SnSi3 (Cmcm), -1% biaxial strain in the (001) plane | LDA | DOS within ~0.2 eV of EF: 0.103 states/eV per atom | elastic strain energy: 2.084 meV per atom | half-trace of the in-plane stress tensor (compression negative): -1.569 GPa
2H-ScCuO2 (P63/mmc), [1-100] axis strained uniaxially by -3% | rigid-ion Morse (force field) | mean atomic volume: 12.5 Å3/atom [experimental value: unstrained ScCuO2 (P63/mmc): volume 12.77 Å³/atom (50 K, diffraction)]
body-centered tetragonal In | r2SCAN | mean atomic volume: 26.3 Å3/atom [experimental value: volume 26.14 Å³/atom (diffraction)]
LaScO3 (P21/m) | PBEsol | Debye temperature from elastic constants: 410.9 K
tetragonal Hf1 In1 Ti1 (P4/nmm) | r2SCAN+SOC | mean atomic volume: 21.3 Å3/atom
RbK2ReO4 (I-4), at 15 GPa | HISS | calculated Eg (direct): 4.496 eV
SrPdSb (P-6m2), +1% uniaxial strain along [1-100] | LAK | mean atomic volume: 28.4 Å3/atom
α-Ca, [111] axis strained uniaxially by +3% | r2SCAN | lattice parameter a: 5.610 Å | calculated density: 1.509 g/cm^3 | mean nearest-neighbour distance: 3.922 Å | minimum distance from Ca to its nearest neighbors: 3.922 Å | maximum first-shell bond length around calcium: 4.011 Å | mean strain normal to the load axis: -0.366 % [experimental value: unstrained Ca (α, Fm-3m): density 1.55 g/cm³ (300 K); unstrained Ca (α, fcc, Fm-3m): a = 5.57 Å (electrolytic)]
rhombohedral ordered Mg0.2Zn0.8Se0.6Te0.4 (R3m) | r2SCAN | formation energy: -0.78 eV atom⁻¹
monoclinic Mo1 O4 Zn1 (P2/c), [001] axis strained uniaxially by +1.5% | r2SCAN | min. optical phonon freq. at Γ (imag. as negative): 87.76 1/cm
tetragonal Al2 Bi1 P1 (I-42d), [001] axis strained uniaxially by +3% | DSH | calculated Eg (direct): 1.673 eV
monoclinic ordered YAl0.5Ga0.5O3 (P21/c) | HISS | calculated band gap: 8.27 eV
trigonal La3 Sb2 Se1 (P-3m1) | PBEsol | mean atomic volume: 31.5 Å3/atom
monoclinic Nb1 Pt1 Se4 (P2/m) | GFN1-xTB (tight binding) | mean atomic volume: 18.2 Å3/atom
monoclinic ordered Hg0.25Zn0.75S0.5Se0.5 (Pm) | Stillinger-Weber (force field) | modulus of rigidity (Hill average): 28.86 GPa | E_VRH: 76.70 GPa | VRH Poisson's ratio: 0.329 | longitudinal acoustic velocity (polycrystalline average): 4.464 km/s | polycrystalline transverse sound velocity: 2.254 km/s | Debye temperature from elastic constants: 266.1 K
α-Co (P63/mmc), [1-100] axis strained uniaxially by -2% | mBEEF (remark: doubtful: this method may have relaxed the cell to another structure than the given one) | mean atomic volume: 11.4 Å3/atom [experimental value: unstrained Co (P63/mmc): volume 11.08 Å³/atom (diffraction)]
trigonal Au1 Pd1 (P-3m1) | PBEsol+DMFT | largest persistent d-electron local moment in the paramagnet: 0.075 μB | max. d-shell μ_inst: 0.644 μB | mass enhancement factor: 1.122
trigonal Al3 Ir1 Mo3 Rh1 (P3m1) | PBEsol | electrical resistivity at 300 K: 58.4 micro-ohm cm
tetragonal Cs2 H2 S1 (I4/mmm), at the lattice parameters of Rb2H2S | rSCAN | calculated Eg (direct): 3.212 eV
Ca2CuO3 (Immm), -1% uniaxial strain along [100] | r2SCAN (remark: without LO-TO splitting) | top zone-centre optical mode: 656 1/cm [experimental value: unstrained Ca2CuO3 (Immm): highest zone-centre phonon 670 cm⁻¹ (powder, FTIR transmission)]
tetragonal ordered MgS0.5Se0.5 (I-42d), (001) biaxial strain, ε = -3% | PET-OMAD-S+D3(BJ) (machine-learned potential) | mean atomic volume: 23.1 Å3/atom
TiNb2VN4 (Pmm2) | PET-OMAD-S (machine-learned potential) | bulk modulus: 290 GPa
trigonal ordered Sn0.5Ge0.25Si0.25 (P3m1), (11-20) biaxial strain, ε = +1.5% | PBEsol | mean atomic volume: 28.0 Å3/atom
tetragonal Co2 Ga1 Hf1 (P4/mmm), (001) plane strained biaxially by +3%, remaining dimensions unchanged | PBEsol | calculated band gap: 0.00 eV
hexagonal B1 Rh1 (P63/mmc) | r2SCAN | calculated density: 9.349 g/cm^3 | mean nearest-neighbour distance: 2.132 Å | lattice parameter a: 3.359 Å | lattice parameter c: 4.134 Å | average distance from the Rh site to its 6 nearest neighbors: 2.197 Å [experimental value: a = 3.309, c = 4.224 Å (hexagonal)]
MgBeZnTe3 (P3m1) | PBEsol | min. optical phonon freq. at Γ (imag. as negative): 34.37 1/cm | average electronic part of the relative permittivity: 7.319 | lattice thermal conductivity (κxx + κyy + κzz)/3 at 300 K: 9.960 W m-1 K-1 | phonon thermal conductivity κph in the plane normal to c at 300 K: 11.26 W m-1 K-1 | lattice thermal conductivity κL along c at 300 K: 7.353 W m-1 K-1 | isotropic average of the lattice thermal conductivity tensor at 300 K in the absence of isotopic disorder: 10.49 W m-1 K-1
orthorhombic Al3 As1 B1 P3 (Pmm2) | r2SCAN (remark: without LO-TO splitting) | top zone-centre optical mode: 637 1/cm
tetragonal Na1 O2 Tb1 (I41/amd), (001) biaxial strain, ε = +0.5% | HSE06 | calculated band gap: 4.62 eV
tetragonal As1 P1 Ta1 (P4/nmm) | OFR2 | DOS within ~0.2 eV of EF: 0.360 states/eV per atom
cubic Co1 Ga1 Sn1 (F-43m) | HSE06 | DOS within ~0.2 eV of EF: 0.473 states/eV per atom | average vF: 8.596 10⁵ m/s
Ta3V2W (Cmmm) | PET-MAD-S 1.6 (machine-learned potential) | mean atomic volume: 16.3 Å3/atom
rhombohedral Cr1 F6 Sb1 (R-3), at the lattice parameters of MoSbF6 | r2SCAN | mean nearest-neighbour distance: 1.960 Å | average distance from the Cr site to its 6 nearest neighbors: 1.925 Å